DFT results

compound & symmetry & case & method & remark & result & experiment \\
\hline
HfNi$_2$Al$_5$ & I4/mmm, #139 & -1.5% biaxial strain in the (001) plane & GGA-PBEsol & - & DOS within ~0.2 eV of E$_F$ 0.283 states/eV per atom; strain energy E$_s$ 5.273 meV per atom; mean in-plane stress σ$_∥$ (positive = tensile) -3.968 GPa & - \\
Sr$_2$Zn$_4$Ga$_3$Sn & P-4m2, #115 & at 6 GPa & TPSS & - & DOS within ~0.2 eV of E$_F$ 0.319 states/eV per atom & - \\
Fe$_2$WCSn & P4/mmm, #123 & - & BLYP & - & DOS within ~0.2 eV of E$_F$ 0.597 states/eV per atom; spin polarisation near the Fermi level -45.22 %; highest spin moment of any atom 1.891 μB & - \\
SrCu$_2$O$_3$ & Cmmm, #65 & -1.5% uniaxial strain along [001] & LDA & - & DOS within ~0.2 eV of E$_F$ 0.307 states/eV per atom & - \\
Fe$_6$AlGaB & P-6, #174 & no spin & r²SCAN & - & DOS within ~0.2 eV of E$_F$ 1.681 states/eV per atom; relative energy vs. the run started from ferromagnetic order 857.3 meV per Fe atom & - \\
TaIr & P4/nmm, #129 & - & r²SCAN & - & DOS within ~0.2 eV of E$_F$ 0.835 states/eV per atom; mean Fermi speed 4.299 10⁵ m/s & - \\
Fe$_2$B & I4/mcm, #140 & +2.4% biaxial strain in the (001) plane, other dimensions held & r2SCAN+rVV10 & - & DOS within ~0.2 eV of E$_F$ 0.482 states/eV per atom; spin polarisation near the Fermi level -54.54 %; highest spin moment of any atom 2.515 μB & unstrained Fe2B (tetragonal CuAl2-type, I4/mcm): ordered moment = 1.9 μB (for Fe) \\
Ni$_3$Ga & I4/mmm, #139 & -0.75% uniaxial strain along [110] & GGA-PBEsol & doubtful: the average over energy may be far from the value at the Fermi level itself, and can even change the other way & DOS within ~0.2 eV of E$_F$ 1.308 states/eV per atom & - \\